First-principles data

Fe7Pb (I4/mmm) | SCAN+rVV10 (remark: doubtful: it includes the strain energy of another functional's geometry) | formation enthalpy: 0.14 eV atom⁻¹
Sb2RuFeO6 (Cm) | MACE-MPA-0 (machine-learned potential) (remark: doubtful: it relaxed to a cell whose proportions differ from the given one's by over 8%) | atomic volume: 14.6 Å³ per atom
Zn6SSe2Te3 (Pm), -1.5% isotropic strain within the (001) plane | DFT (PBEsol) | maximum first-shell Te–neighbour separation r_max: 2.615 angstrom | strain component in the direction normal to (001): 0.987 %
CrTa4NbB6 (P2/m) | PET-OMat-S (machine-learned potential) (remark: without LO-TO splitting) | top zone-centre optical mode: 696 1/cm
rock-salt zinc(II) sulfide, relaxed from the rocksalt structure | DFT (PBEsol) | computed band-gap energy: 0.00 eV; vs experimental value: ZnS (phase not stated): band gap 3.8 eV (direct)
Ru2PtNiN (P4/mmm), at 10 GPa | TM | mean density of states in a window of roughly ±0.2 eV centred on EF: 1.189 states/eV per atom
HBr (hydrogen bromide) (Fm-3m) | rev-vdW-DF2 | computed band-gap energy: 0.00 eV
Ir3Co4Ni (P4mm) | optPBE-vdW | formation enthalpy: 0.05 eV atom⁻¹
CrRhAs (P-62m), ↑↑↓ | HSE06 hybrid DFT | net magnetization: 0.43 μB/atom
W3Pb (Pm-3n) | N12 | VRH Poisson's ratio: 0.318 | polycrystalline longitudinal sound velocity: 4.528 km s⁻¹ | shear sound speed (polycrystalline): 2.341 km s⁻¹ | elastic-constant Debye temperature TD: 302.6 K
FrAuCu2S2 (C2/m) | DFT (PBEsol) | computed band-gap energy: 1.38 eV
WP (tungsten monophosphide) (P63/mmc) | rSCAN | computed band-gap energy: 0.00 eV; vs experimental value: WP (Pnma): band gap 0 eV (a metal, no gap)